First-principles data

trigonal W2SSe3 (P-3m1)
functional: PBE+D3(BJ)
V/N: 19.2 Å3/atom

trigonal NaLiSO (P3m1)
functional: DFT (PBE)
hole effective mass mh* harmonically averaged over directions: 1.136 m_0

211 MAX phase Nb2AlC
functional: r2SCAN meta-GGA
density of states within about 0.2 eV of the Fermi energy: 0.376 states/eV per atom

WMo2VS8 (Pmm2), -2.25% biaxial strain in the (100) plane
functional: GFN1-xTB (tight binding)
V/N: 16.1 Å3/atom

tetragonal Pb2HfZrO6 (P4/mmm)
functional: DFT (PBE)
V/N: 14.5 Å3/atom

cubic SrTiO3
functional: DFT (PBE)
remark: without LO-TO splitting
highest optical phonon frequency at Γ: 504 cm-1
observed: highest zone-centre phonon 544 cm⁻¹ (cubic perovskite, single crystal, 300 K, infrared ellipsometry)

tetragonal Na2TaBiO6 (P4/mmm), +2% uniaxial strain along [100]
functional: revPBE
remark: doubtful
density of states within about 0.2 eV of the Fermi energy: 0.146 states/eV per atom

CoP (Pnma)
functional: MACE-MPA-0 (machine-learned potential)
V/N: 11.3 Å3/atom
observed: volume 11.66 Å³/atom (diffraction)

trigonal InGa5PAs5 (P3m1)
functional: DFT (PBE)
formation energy from the elements: -0.32 eV per atom

cubic Cs2AgLaCl6 (Fm-3m)
functional: LAK
remark: doubtful: it includes the strain energy of another functional's geometry
formation energy from the elements: -2.28 eV per atom

orthorhombic BaSrTi2O6 (Amm2), +1.5% uniaxial strain along [001]
functional: rigid-ion Morse (force field)
remark: doubtful
V/N: 12.5 Å3/atom

tetragonal NaAlHf2O6 (P4/mmm)
functional: MACE-MPA-0 (machine-learned potential)
remark: without LO-TO splitting
highest optical phonon frequency at Γ: 813 cm-1

orthorhombic Ba2ScTaO6 (Pmm2), +3% uniaxial strain along [100]
functional: rSCAN
calculated smallest direct gap: 1.744 eV
observed: unstrained Ba2ScTaO6 (Fm-3m): band gap 4.66 eV (powder, diffuse reflectance)

tetragonal RhCuAl4 (I422), +2% uniaxial strain along [001], other dimensions held
functional: DFT (PBEsol)
remark: doubtful
strain-induced change in total energy: 3.845 meV atom⁻¹

beta-tin Si (I41/amd)
functional: GFN1-xTB (tight binding)
bulk modulus B0: 120 GPa
observed: Si (cubic, Fd-3m): bulk modulus 100 GPa

trigonal Pb3S2Se (P-3m1), +0.75% uniaxial strain along [11-20]
functional: HSE06@PBE
calculated smallest direct gap: 0.592 eV